Calculated properties

## orthorhombic TiCaO<sub>3</sub> (#62)
PET-MAD-S 1.6 (machine-learned potential) results
volume: 11.1 Å³ per atom
measured: volume = 11.17 Å³/atom (diffraction)

## Cd<sub>3</sub>F<sub>2</sub>Br<sub>4</sub> (#139)
r2SCAN results
remark: doubtful: it includes the strain energy of another functional's geometry
energy of formation: -1.44 eV per atom

## TaNbSe2Te2 (P-6m2), neutral Te vacancy, 24-atom cell, from the pure elements
PET-OMat-S (machine-learned potential) results
remark: doubtful: it includes the strain energy of another functional's geometry
defect formation energy: 1.78 eV

## FeB-type LaSi
LDA results
lattice constant a: 8.310 Å
lattice constant b: 3.933 Å
lattice constant c: 5.947 Å
measured: a = 8.38, b = 3.99, c = 6.02 Å (diffraction, on the paper's own axes)

## cubic Laves phase V<sub>2</sub>Zr, neutral Vac<sub>Zr</sub>, cell size N<sub>atoms</sub> = 24
r2SCAN results
mean outward shift of the defect site's first shell of neighbours: 0.106 Å
largest shift of a host atom: 0.206 Å

## NaNbSeS (P-6m2), (11-20) surface, 3.4 Å film
LDA results
surface energy: 1.12 J/m²

## Hf<sub>2</sub>GeSiO<sub>8</sub> (#12)
LDA results
remark: doubtful
lattice constant a: 9.116 Å

## 2H β-GaSe, two-dimensional (2D) nanosheet, 2L
r2SCAN+D3(BJ) results
hole mass (harmonic mean over directions): 2.856 m_e